Computed values

1. molybdenum ditelluride (space group #187), isolated sheet, 4 layers thick: rVV10 computed direct band gap 0.998 eV; vs lab value: bulk MoTe2 (P63/mmc): smallest direct gap 1.06 eV (spectroscopic ellipsometry)
2. AlAu5Mn (space group #123), zinc-on-manganese substitution (Zn_Mn), on 1 of 4 sublattice sites: r2SCAN unit cell dimension a 4.196 Å, c 6.994 Å, mean distance between the dopant and its 12 nearest neighbours 2.905 Å, lattice volume change on a per-atom basis -0.341 %